First-principles data

When GaAlN2 (R-3m) (+0.75% uniaxial strain along [0001]) is calculated with LDA, the average volume per atom is 8.8 Å³/atom.

We ran HSE06 on tetragonal ScSbSe (I4/mmm, tetragonal) and found that its average volume per atom is 22.9 Å³/atom.

When AgAlS2 (I-42d) is measured, the volume is 20.80 Å³/atom (diffraction). We ran PBEsol on chalcopyrite silver aluminum sulfide and found that its average volume per atom is 20.7 Å³/atom.

When Mg3ZnSeTe3 (Cm) is calculated with MACE-MPA-0 (machine-learned potential), the average volume per atom is 31.4 Å³/atom.

When cubic Ba<sub>2</sub>CaSeO<sub>6</sub> (Fm-3m, cubic) is calculated with MACE-MPA-0+D3(BJ) (machine-learned potential), the average volume per atom is 14.0 Å³/atom.

We ran r²SCAN on tetragonal BSi<sub>2</sub>As (I-42d, tetragonal) and found that its average volume per atom is 16.2 Å³/atom.

We ran PBEsol on In5P3Sb2 (R3m) and found that its average volume per atom is 28.9 Å³/atom.

When InGaBAlP4 (Pm) (-2.4% uniaxial strain along [001]) is calculated with HSE06, the average volume per atom is 19.0 Å³/atom.

We ran r²SCAN on trigonal Hf<sub>2</sub>C (P-3m1, trigonal) and found that its average volume per atom is 16.5 Å³/atom.

We ran WC on rhombohedral LiLuSiCO<sub>6</sub> (R3, rhombohedral) and found that its average volume per atom is 11.1 Å³/atom.

When trigonal CsRbLiRhBr<sub>6</sub> (P3m1, trigonal) (-1.5% biaxial strain in the (11-20) plane) is calculated with r²SCAN, the average volume per atom is 30.4 Å³/atom.

When BaRu2C2 (I4/mmm) is calculated with PBEsol, the average volume per atom is 16.0 Å³/atom.

When monoclinic MgMoSe<sub>4</sub> (P2/c, monoclinic) is calculated with TM, the average volume per atom is 23.0 Å³/atom.

When trigonal RuCu<sub>2</sub>Al<sub>2</sub> (P3m1, trigonal) is calculated with PET-MAD-S 1.6 (machine-learned potential), the average volume per atom is 14.4 Å³/atom.

We ran MS-PBEl on tetragonal K<sub>2</sub>AlGaSe<sub>4</sub> (I-4, tetragonal) and found that its average volume per atom is 30.3 Å³/atom.

We ran PET-OMat-S (machine-learned potential) on orthorhombic Nb<sub>5</sub>Cr (Cmmm, orthorhombic) and found that its average volume per atom is 17.2 Å³/atom.

When BaRuFeO6 (P312) is calculated with LDA (remark: doubtful), the average volume per atom is 13.3 Å³/atom.

When Hg4O2TeS (Cm) is calculated with r²SCAN, the average volume per atom is 22.4 Å³/atom.

When trigonal Pb<sub>3</sub>Hg<sub>3</sub>Se<sub>5</sub>Te (P3m1, trigonal) is calculated with AM05, the average volume per atom is 35.1 Å³/atom.

As measured, AgGaSe2 (I-42d) has a volume of 24.42 Å³/atom (diffraction). When trigonal silver gallium selenide (AgGaSe<sub>2</sub>) (P3m1, trigonal) is calculated with rev-vdW-DF2, the average volume per atom is 26.3 Å³/atom.

We ran r²SCAN on orthorhombic Rh<sub>2</sub>CdZn<sub>3</sub> (Cmmm, orthorhombic) and found that its average volume per atom is 14.4 Å³/atom.

When K3BAsP (Cc) is calculated with WC, the average volume per atom is 29.1 Å³/atom.

When ScNi (Pm-3m) is measured, the volume is 15.94 Å³/atom (diffraction). When ScNi (Pm-3m) is calculated with HSE06, the average volume per atom is 15.7 Å³/atom.

When tetragonal Rh<sub>2</sub>Ni<sub>4</sub>In<sub>2</sub>BC (I4/mmm, tetragonal) is calculated with SevenNet-l3i5 (machine-learned potential), the average volume per atom is 12.7 Å³/atom.

When tetragonal CsNaLiTaS<sub>4</sub> (I-4, tetragonal) (at 4 GPa) is calculated with r²SCAN, the average volume per atom is 24.6 Å³/atom.

We ran r2SCAN+D3(BJ) on rhombohedral HfSn<sub>2</sub>Se<sub>6</sub> (R-3, rhombohedral) (+2.4% uniaxial strain along [11-20]) and found that its average volume per atom is 26.6 Å³/atom.

When ZnO (P63mc) (+1% biaxial strain in the (11-20) plane) is calculated with PET-MAD-S 1.6 (machine-learned potential), the average volume per atom is 11.9 Å³/atom.

In experiments on unstrained WSe2 (P63/mmc), the volume is 20.15 Å³/atom (diffraction). We ran r2SCAN+D3(BJ) on 2H-tungsten diselenide (P6<sub>3</sub>/mmc, hexagonal) (-3% uniaxial strain along [11-20]) and found that its average volume per atom is 20.1 Å³/atom.

When PtIrAl2 (I-4m2) is calculated with PBEsol, the average volume per atom is 14.1 Å³/atom.

We ran optB86b-vdW on tetragonal ZnMoPt<sub>6</sub> (P4/mmm, tetragonal) and found that its average volume per atom is 15.1 Å³/atom.

When tetragonal In<sub>4</sub>NPSb<sub>2</sub> (I-4, tetragonal) is calculated with SG4, the average volume per atom is 26.1 Å³/atom.

We ran BLYP on cubic SrCaPtCu (F-43m, cubic) and found that its average volume per atom is 25.0 Å³/atom.